Computed values

orthorhombic SrMgHfZrO6 [#25], P = 8 GPa by PET-MAD-S 1.6 (machine-learned potential) -> volume per atom 13.5 Å^3/atom
tetragonal barium manganese arsenide [#139], P = 20 GPa by PET-OMat-S (machine-learned potential) -> volume per atom 17.0 Å^3/atom
hexagonal Mg2ZnO3 [#187], +1% (0001) biaxial strain by DFT (r2SCAN) -> volume per atom 11.2 Å^3/atom
tetragonal RhCuAl4 [#97] by PET-OMat-S (machine-learned potential) -> volume per atom 15.4 Å^3/atom
tetragonal barium titanate [#99] by PBE+SOC -> volume per atom 13.3 Å^3/atom; vs expt.: volume 12.86 Å³/atom (diffraction)
hexagonal B2NP [#187], P = 3 GPa by GFN1-xTB (tight binding) -> volume per atom 11.9 Å^3/atom
rutile VO2 [P42/mnm] by DFT (PBEsol) (remark: doubtful) -> volume per atom 9.6 Å^3/atom; vs expt.: volume 9.77 Å³/atom (diffraction)
PbSrSn2O6 [Pmm2] by MACE-MPA-0+D3(BJ) (machine-learned potential) -> volume per atom 13.8 Å^3/atom